Simulation summary

compound; space group; system; theory; remark; result; experiment
Ta2NbMoC2; P3m1, #156; -; PET-OMAD-S (machine-learned potential); -; B_0 232 GPa; -
PbGeO2; Cmc21; -; rev-vdW-DF2; doubtful; orientationally averaged effective hole mass (harmonic average) 2.012 m_0; -
NbMnCoAl; F-43m, #216; -1% (001) biaxial strain; DFT-LDA; without LO-TO splitting; highest optical phonon frequency at Γ 355 cm^-1; -
Li2HgBi; F-43m, #216; -; PET-OMat-S (machine-learned potential); without LO-TO splitting; highest optical phonon frequency at Γ 217 cm^-1; -
orthorhombic zinc tin nitride; Pna21, #33; -; PET-MAD-S 1.6 (machine-learned potential); -; V/N 13.5 Å³/atom; -
W3Mo3Co7; R3m, #160; -; LAK; -; "mean density of states in a window of roughly ±0.4 eV centred on E_F 0.882 states/eV per atom; spin polarization near the Fermi level -22.77 %; max. atomic spin moment m_s 1.947 Bohr magnetons"; -
ordered In0.25Ga0.25Al0.5N; Cm, #8; -; DFT (PBEsol); -; theoretical energy band gap 1.69 eV; -
Sc3NO3; R-3m, #166; -; DFT (PBEsol); -; formation energy from the elements -3.09 eV per atom; -
PtNiGe2; Pmc21, #26; -1.2% (001) biaxial strain; DFT (PBE); -; V/N 15.2 Å³/atom; -
chalcopyrite MgSiAs2; I-42d; -; HSE06@PBE; -; theoretical energy band gap 1.75 eV; optical gap 1.83 eV (at an unstated temperature)
wurtzite gallium arsenide; P63mc, #186; +0.75% (0001) biaxial strain; GFN1-xTB (tight binding); -; minimum optical phonon frequency ω_min at the Γ point (imaginary modes negative) 47.23 cm^-1; -
tin dioxide; P6222, #180; -; DFT (PBEsol); -; minimum optical phonon frequency ω_min at the Γ point (imaginary modes negative) -93.80 cm^-1; -
ordered Ge0.9375Si0.0625; Pm, #6; under 1 GPa; DFT (PBEsol); -; V/N 22.4 Å³/atom; -
La2RuAlO6; P4/mmm, #123; -; PET-OMat-S (machine-learned potential); -; minimum optical phonon frequency ω_min at the Γ point (imaginary modes negative) -177.8 cm^-1; -
VNbO4; Cmmm, #65; -; HSEsol; -; max. atomic spin moment m_s 1.843 Bohr magnetons; -
Sr3PBi; P-6m2, #187; -; r2SCAN meta-GGA; -; V/N 43.1 Å³/atom; -
germanium telluride; -; atomically thin sheet, -1% in-plane biaxial strain; r2SCAN meta-GGA; -; "nearest-neighbor distance averaged over all atoms 2.715 Å; out-of-plane distance between the outermost atoms 2.957 Å; shortest bond length from Te to its first coordination sphere 2.715 Å; longest Te bond length in the first coordination shell 3.316 Å"; -
TiSSe; -; atomically thin sheet, cell parameters taken from SnSSe; r2SCAN meta-GGA; doubtful; VBM depth below vacuum 6.11 eV; -
ordered Cd0.5Zn0.5F2; Cmmm, #65; -3% [100] uniaxial strain; PET-OMAD-S+D3(BJ) (machine-learned potential); -; "E_strained − E_unstrained 4.015 meV/atom; uniaxial stress (+ tensile, − compressive) -3.210 GPa"; -
In2GeSiO7; Cm, #8; -; DFT (PBEsol); -; "lattice parameter a 6.580 Å; lattice constant b 8.747 Å; c-axis length 4.843 Å; theoretical density 5.388 g/cm3; nearest-neighbor distance averaged over all atoms 1.761 Å; angle between the a and c axes of the conventional cell 102.0 degrees"; -
Ni4SiGe3; Pm; -1.5% biaxial strain in the (010) plane; DFT (PBEsol); -; "longest Si bond length in the first coordination shell 2.416 Å; lattice strain Δd/d_0 of the (010) planes 1.995 %"; -
MgSn4SeTe4; I4mm, #107; -; PET-MAD-S 1.6 (machine-learned potential); without LO-TO splitting; highest optical phonon frequency at Γ 198 cm^-1; -
Sc2InN3; P-3m1, #164; -1% [0001] uniaxial strain; HSE06 hybrid DFT; -; theoretical energy band gap 2.19 eV; -
cubic silver(I) oxide; Pn-3m, #224; -; WC; without LO-TO splitting; highest optical phonon frequency at Γ 565 cm^-1; highest zone-centre phonon 540 cm⁻¹ (powder, 300 K, far-infrared absorption)